Simulation summary

formula, symmetry, case, functional, remark, low-frequency dielectric constant, lab value
CsHF2, R-3m, -, DFT-PBEsol, -, 5.7, -
A-type Y2O3, P-3m1, at 8 GPa, DFT (r2SCAN), -, 15.8, "Y2O3 (cubic, Ia-3) at ambient pressure: static permittivity = 15"
BaMgMoO6Sr, F-43m, under 5 GPa pressure, DFT-PBEsol, -, 26.6, -
Sr2Bi2O2S3, C2/m, -, DFT (r2SCAN), -, 50.1, -
Ba2LaSbO6, C2/m, -, DFT-PBEsol, -, 22.9, "Ba2LaSbO6 (R-3): static permittivity = 15.8 (polycrystal, resonant modes of a filled microwave cavity)"
AcAs4CsKLaLi4, Cm, -, DFT-PBEsol, doubtful, 21.1, -
Sr2LuAsO6, Fm-3m, -, BLYP, -, 37.6, -
BaSr3Mg2Sb4, Cm, -, DFT-PBEsol, doubtful, 16.3, -